Simulation summary

Calculations on NbO(AsO4) (P4/n) with G0W0 with spin-orbit coupling yield a theoretical E_gap of 5.48 eV.
Calculations on chalcopyrite magnesium germanium diarsenide(110) with r²SCAN+rVV10 yield an EA (semi-local DFT) of 4.10 eV and a semilocal ionisation potential IP = E_vac − EV of 5.20 eV.
With r2SCAN, we obtain for the (20-21) surface of NaSrAs (P-62m) a surface energy of 0.71 J m-2.
With r2SCAN, we obtain for CaThN2 (R-3m) a volume per atom of 16.8 Å³/atom.
Calculations on LaPd6Cu6(101) (Immm, orthorhombic) with r2SCAN yield a surface energy of 1.57 J m-2.
Calculations on Mg4Nb2O9 (P-3c1, trigonal) with the study of doping limits (r²SCAN, against HSE06's band edges) yield an E_CBM − E_pin for n-type doping of 0.31 eV.
Calculations on a neutral vacant aluminum site in Al2BiP (I-42d, tetragonal) with r2SCAN yield a vacancy-induced change in total magnetic moment of 0.00 μB.
With HSE06, we obtain for Rb2Cr2O7 (rubidium bichromate) (C2/c, monoclinic) a theoretical E_gap of 4.32 eV.
Calculations on ilmenite cobalt metatitanate with r2SCAN yield an E_f of -2.47 eV atom⁻¹. In the lab, CoTiO3 (R-3) shows a formation enthalpy of -1207.5 kJ/mol (trigonal, 298 K).
With the study of a defect in HSE06 (with r²SCAN+rVV10's lattice and size correction), we obtain for interstitial selenium in As2SeS2 (P21/c, monoclinic) a donor level below the CBM (HSE06) of 1.65 eV and a deepest defect transition level measured from the nearer of the VBM and CBM (HSE06) of 0.18 eV.
With r²SCAN0, we obtain for Y8ScAl7O24 (P-1, triclinic) an E_f of -3.72 eV atom⁻¹.
Calculations on stannite CuZn2GaSe4 with the study of doping limits (r²SCAN, against HSE06's band edges) yield an E_CBM − E_pin for n-type doping of 0.54 eV, a lowest Fermi level attainable by p-type doping, referenced to the VBM of 0.25 eV and a max(n-type doping limit below CBM, p-type doping limit above VBM) of 0.54 eV.
With PBEsol, we obtain for hexagonal close-packed zirconium an E_f of 0.00 eV atom⁻¹.
With r2SCAN, we obtain for Fe13Ge3 (Pm-3m) a magnetization M of 2.09 μB per atom.
Calculations on K2Nb3F9(001) (C2/m, monoclinic) with band alignment (HSE06, as a correction to r²SCAN+rVV10) yield a lower of the HSE06 electron and hole injection barriers from InP of -1.10 eV, a hybrid-functional (HSE06) hole barrier ΔEv from InP for the most stable surface of -1.10 eV and a conduction-band discontinuity with respect to InP (HSE06 hybrid functional, lowest-energy surface) of 1.91 eV.
Calculations on Zr2CdN (P63/mmc, hexagonal) with r²SCAN, harmonic yield a r2SCAN-calculated lowest optical vibrational frequency at Γ (minus sign for imaginary modes) of 55 1/cm, a highest q = 0 phonon frequency from the analytic part of the r2SCAN dynamical matrix of 515 1/cm, a minimum r2SCAN phonon frequency at cell-doubling zone-boundary points (negative if imaginary) of 33 1/cm, a phonon ω_min (r2SCAN, negative if imaginary, else 0) of 0 1/cm, an upper limit of the r2SCAN phonon spectrum of 523 1/cm and a mean phonon wavenumber at the r²SCAN level of 233 1/cm.
Calculations on the (211) surface of YWB4 (Pbam) with the study of adsorption in HSE06 (starting from r²SCAN's structures) yield an energy of oxygen adsorption with the Heyd–Scuseria–Ernzerhof (HSE06) functional of -2.28 eV, an energy of sulfur adsorption with the Heyd–Scuseria–Ernzerhof (HSE06) functional of -2.71 eV and a HSE06 adsorption energy of O relative to that of S of 0.43 eV.
With r2SCAN, we obtain for Ag6PdF12 (R-3, rhombohedral) a magnetization M of 0.11 μB per atom.
Calculations on BaZrO3 (P63/mmc) with HSE06 yield a theoretical direct gap Eg^dir of 4.64 eV and a theoretical Eg (with SOC) of 4.64 eV. Measurements on BaZrO3 (cubic perovskite, Pm-3m) find a smallest direct gap of 4.89 eV (UV-visible transmittance). Measurements on BaZrO3 (perovskite, Pm-3m) find a band gap of 5.0 eV (powder, optical spectroscopy).
Calculations on LiTi2O4 (P2/m, monoclinic) with r²SCAN+U yield a volume per atom of 10.7 Å³/atom. Experiment gives LiTi2O4 (Fd-3m) a volume of 10.55 Å³/atom (diffraction).
Calculations on Cs2LiRuI6 (P-3m1, trigonal) with HSE06 yield a theoretical E_gap of 1.77 eV.
Calculations on Sc3MgRu2 (P4/mmm, tetragonal) with PBEsol yield a volume per atom of 18.4 Å³/atom.
Calculations on BiAl53N54 (R3, rhombohedral) with r²SCAN, harmonic yield a r2SCAN-calculated lowest optical vibrational frequency at Γ (minus sign for imaginary modes) of 88 1/cm, a highest q = 0 phonon frequency from the analytic part of the r2SCAN dynamical matrix of 862 1/cm, a minimum r2SCAN phonon frequency at cell-doubling zone-boundary points (negative if imaginary) of 81 1/cm, a phonon ω_min (r2SCAN, negative if imaginary, else 0) of 0 1/cm, an upper limit of the r2SCAN phonon spectrum of 911 1/cm and a mean phonon wavenumber at the r²SCAN level of 522 1/cm.
Calculations on In31TcTe16Se32 (Cm) with r²SCAN+rVV10 yield a volume per atom of 33.7 Å³/atom.
Calculations on zinc on the indium site in tetragonal indium sulphide with the study of a defect (r²SCAN, against HSE06's band edges) yield a defect formation energy (DFE) with EF at the center of the band gap, under defect-favoring growth conditions of 1.31 eV.
Calculations on Pb as a dilute alloying solute in CoGaGe2 (Cmcm, orthorhombic) with r2SCAN yield a Pb solution energy E_sol of 1.31 eV, an enthalpy of solution of Pb at saturation of 1.31 eV and a misfit volume of Pb of 13.1 Å3.
With HSE06, we obtain for perovskite LuGaO3 (Pnma) a theoretical direct gap Eg^dir of 5.74 eV and a theoretical Eg (with SOC) of 5.71 eV.
Calculations on the (110) surface of Sc2GaGe (Amm2) with r2SCAN yield a surface energy of 1.25 J m-2.
Calculations on the (130) surface of TmAlSi (Cmcm) with r2SCAN yield an E_vac − EF of 4.02 eV.
Calculations on Rh as a dilute alloying solute in Ti5Si4 (Pnma, orthorhombic) with r2SCAN yield a Rh solution energy E_sol of -1.11 eV, an enthalpy of solution of Rh at saturation of 0.38 eV and a misfit volume of Rh of -5.7 Å3.
Calculations on the (101) surface of Ge2BP (I-42d) with r2SCAN yield a surface energy of 1.51 J m-2.
Calculations on Gd3GaO (Pm-3m, cubic) with r2SCAN yield a density of 8.61 g/cm3, a formation energy with respect to competing phases of 55 meV atom⁻¹, a crystal binding energy relative to isolated atoms of 5.03 eV atom⁻¹ and a density of states at the Fermi level of 0.41 per eV per atom.